Computed values

Formula	Space group	Functional	C44 [GPa]	ν_VRH	Longitudinal wave speed cL in a polycrystal [km/s]	Speed of sound (shear waves, polycrystal) [km/s]	Debye temperature ΘD from the average sound velocity [K]	measured
TaRh2Al	P4/mmm	PET-MAD-S 1.6 (machine-learned potential)	94.10	0.306	5.238	2.771	378.1	-
HgInPSe	R3m	SOGGA	18.88	0.337	3.690	1.829	204.6	-
Ca2TaPt4Si3	P-4m2	PET-OMat-S (machine-learned potential)	51.92	0.389	4.118	1.754	224.0	-
ScCu4P2	P42/mnm	PET-OMat-S (machine-learned potential)	56.83	0.307	5.694	3.006	420.8	-
Ti3VFe4	P4/mmm	MACE-MPA-0 (machine-learned potential)	87.61	0.273	6.573	3.672	521.8	-
W5Mn3	I4/mmm	MACE-MPA-0 (machine-learned potential)	106.7	0.332	4.723	2.367	326.1	-
indium phosphide	P63/mmc	SevenNet-l3i5 (machine-learned potential)	7.77	0.405	3.929	1.570	189.7	InP (F-43m): Poisson's ratio = 0.292 (isotropic average of measured elastic constants), longitudinal speed of sound = 5.13 km/s, transverse speed of sound = 3.1 km/s, Debye temperature = 425 K
Y2SnC	P63/mmc	SevenNet-l3i5 (machine-learned potential)	44.03	0.282	4.969	2.739	323.2	-